Computed values

When TaFeSb [F-43m, No. 216] (using the VFeSb cell parameters) is calculated with DFT (r2SCAN), the calculated bandgap is 1.1 eV. Measurements on unstrained TaFeSb (F-43m) find a band gap of 0.53 eV (room-temperature FTIR reflectance).
When LaSi2 [P6/mmm, No. 191] is calculated with PW91, the calculated bandgap is 0.0 eV. When LaSi2 (I41/amd) is measured, the band gap is 0 eV (a metal, no gap).
When Ga3PAs2 [Imm2, No. 44] is calculated with PW91, the calculated bandgap is 0.5 eV.
We ran HSE06@PBE on GeBi2Sb2Te7 [P3m1] (+1.5% biaxial strain in the (0001) plane, other dimensions held) (remark: doubtful: the step to a band edge, which was taken from another method's bands, may not hold here) and found that its calculated bandgap is 0.5 eV.
When GeSi5C6 [P3m1, No. 156] is calculated with GW (G0W0@PBE), the calculated bandgap is 2.5 eV.
When Ba2ZrTiO6 [P4/mmm] (+2% uniaxial strain along [001]) is calculated with DFT-PBE, the calculated bandgap is 2.2 eV. Experimentally, unstrained Ba2ZrTiO6 (alloy, Pm-3m) has a band gap of 3.3 eV (diffuse reflectance).
When BaSrHfTiO6 [P4/nmm, No. 129] (using the BaSrHfZrO6 cell parameters) is calculated with r2SCAN0, the calculated bandgap is 4.1 eV.
When ordered Hf0.5Ti0.5O2 [C2, No. 5] is calculated with DFT (LDA), the calculated bandgap is 2.4 eV. Experiment gives Hf0.5Ti0.5O2 (orthorhombic, Pbcn) an optical gap of 3.42 eV (nanostructure, nanocrystalline sputtered film, allowed indirect transition, optical transmission).
We ran DFT-PBEsol on ordered Ge0.5Si0.5O2 [Immm, No. 71] and found that its calculated bandgap is 2.8 eV.
We ran vdW-DF-C09 on BaSrTi2O6 [Amm2, No. 38] and found that its calculated bandgap is 2.1 eV. Experimentally, BaSrTi2O6 (alloy, Pm-3m) has a band gap of 3.46 eV (film, optical absorption edge).
We ran HSEsol on Na12Au2CuAgO8 [Amm2, No. 38] (ε_biax = -1% in the (001) plane) and found that its calculated bandgap is 3.0 eV.
When ordered WSe1.5Te0.5 [P-3m1, No. 164] is calculated with rVV10, the calculated bandgap is 0.7 eV.
We ran DFT-PBEsol on YSc2InN4 [I-4m2, No. 119] (ε_biax = +1.5% in the (001) plane) and found that its calculated bandgap is 0.7 eV.
We ran B3LYP on zinc-blende BP [F-43m, No. 216] (ε_biax = -1.5% in the (001) plane) and found that its calculated bandgap is 2.5 eV. In experiments on unstrained BP (zinc blende, F-43m), the band gap is 2.0 eV.
We ran hybrid DFT (HSE06) on LaYAl2O6 [R32] and found that its calculated bandgap is 6.3 eV.
We ran DFT-PBEsol on LiMnRhO4 [Imma] (+1% uniaxial strain along [100]) and found that its calculated bandgap is 0.4 eV.
We ran HSE06@PBE on YNbO4 [P2_1, No. 4] (+2.25% [001] uniaxial strain) and found that its calculated bandgap is 4.7 eV. Experimentally, unstrained YNbO4 (monoclinic fergusonite, C2/c) has a band gap of 4.55 eV (powder, UV-vis diffuse reflectance).
When Lu4C2TeSe [R3m, No. 160] (using the In4C2TeSe cell parameters) is calculated with hybrid DFT (HSE06), the calculated bandgap is 0.6 eV.
When Sr2ZrTiO6 [P4/mmm, No. 123] is calculated with HSEsol, the calculated bandgap is 3.3 eV.
When TiPtSi [F-43m, No. 216] is calculated with rVV10, the calculated bandgap is 0.9 eV.
When a two-dimensional crystal of Ga6TeSe2S3 is calculated with DFT (r2SCAN), the calculated bandgap is 2.3 eV.
We ran HSE06@PBE on HfGe2SiO8 [Pmmm] (+0.5% uniaxial strain along [001]) and found that its calculated bandgap is 3.5 eV.
When ordered W0.5Mo0.5Te2 [P-6m2, No. 187] is calculated with DFT-PBE, the calculated bandgap is 0.7 eV.
When Ta2ZnSn [Pmmm, No. 47] (ε_biax = +1.6% in the (001) plane) is calculated with SCAN, the calculated bandgap is 0.0 eV.